When tetragonal lead ferrotantalate (P4/mmm, No. 123) is calculated with RPBE, the electronic density of states near the Fermi level (within about 0.2 eV) is 0.244 states/eV per atom, the DOS spin polarization near E$_F$ is -54.25 % and the maximum atom-resolved spin moment is 3.663 Bohr magnetons. Experiment gives Pb2FeTaO6 (alloy, R3m) an ordered moment of 3.08 μB (for Fe, 10 K, neutron powder diffraction).
We ran LAK on Ti3Co3Ge2Si (P-6) (+3.6% uniaxial strain along [1-100]) and found that its electronic density of states near the Fermi level (within about 0.2 eV) is 0.735 states/eV per atom.
We ran PBE on rock-salt LaS (Fm-3m) (at 1.5 GPa) and found that its electronic density of states near the Fermi level (within about 0.2 eV) is 0.464 states/eV per atom and its average Fermi velocity is 8.601 10⁵ m/s.
When orthorhombic AlAsGaN (Pmm2, No. 25) (in the unit cell of GaAlNP) is calculated with PBEsol, the electronic density of states near the Fermi level (within about 0.2 eV) is 0.158 states/eV per atom and the average Fermi velocity is 3.784 10⁵ m/s.
When tetragonal Bi$_2$GaTl (P4/mmm, No. 123) (at a pressure of 1.5 GPa) is calculated with LDA (remark: doubtful), the electronic density of states near the Fermi level (within about 0.2 eV) is 0.457 states/eV per atom.
When PtNi3GeSi3 (Pm) is calculated with PW91, the electronic density of states near the Fermi level (within about 0.2 eV) is 0.311 states/eV per atom.
We ran r2SCAN+D3(BJ) on trigonal Bi$_2$CdMg$_2$ (P-3m1, No. 164) and found that its electronic density of states near the Fermi level (within about 0.2 eV) is 0.202 states/eV per atom.
When InBi (Pm-3m) is calculated with LDA, the electronic density of states near the Fermi level (within about 0.2 eV) is 0.574 states/eV per atom, the average Fermi velocity is 11.89 10⁵ m/s and the total-energy difference E − E_P4/nmm is 64.61 meV per atom.
We ran PBEsol on tetragonal Mo$_6$NbTa (P4/mmm, No. 123) (in the unit cell of TaNbCo$_6$) and found that its electronic density of states near the Fermi level (within about 0.2 eV) is 0.821 states/eV per atom.
When monoclinic Al$_4$Ni$_3$ (C2/m, No. 12) ((100)-plane biaxial strain: +2.4%) is calculated with PBEsol, the electronic density of states near the Fermi level (within about 0.2 eV) is 0.498 states/eV per atom, the E$_{strained}$ − E$_{unstrained}$ is 4.946 meV per atom and the mean in-plane stress σ$_∥$ (positive = tensile) is 2.339 GPa.
We ran LAK on orthorhombic Ge$_4$Pb$_2$SiSn (Amm2, No. 38) ((010)-plane biaxial strain: +0.75%) (remark: doubtful: the average over energy may be far from the value at the Fermi level itself, and can even change the other way) and found that its electronic density of states near the Fermi level (within about 0.2 eV) is 0.059 states/eV per atom.
We ran WC on rhombohedral C$_2$HfW (R-3m, No. 166) and found that its electronic density of states near the Fermi level (within about 0.2 eV) is 0.279 states/eV per atom and its average Fermi velocity is 6.149 10⁵ m/s.
When trigonal AlC$_2$V (P3m1, No. 156) is calculated with PBE, the electronic density of states near the Fermi level (within about 0.2 eV) is 0.265 states/eV per atom.
When CrFeGe (P-62m) is calculated with r²SCAN, the electronic density of states near the Fermi level (within about 0.2 eV) is 1.109 states/eV per atom, the DOS spin polarization near E$_F$ is -16.03 % and the maximum atom-resolved spin moment is 2.564 Bohr magnetons.
When orthorhombic Co$_4$HfSi$_4$Zr (Cmmm, No. 65) (at a pressure of 2.5 GPa) is calculated with LAK, the electronic density of states near the Fermi level (within about 0.2 eV) is 0.401 states/eV per atom.
We ran PBEsol on MoPt (Pmma) and found that its electronic density of states near the Fermi level (within about 0.2 eV) is 0.717 states/eV per atom, its average Fermi velocity is 3.783 10⁵ m/s, its direction-averaged Drude plasma frequency is 5.113 eV and its orientation-averaged ρλ product is 9.078 10⁻¹⁶ Ω m².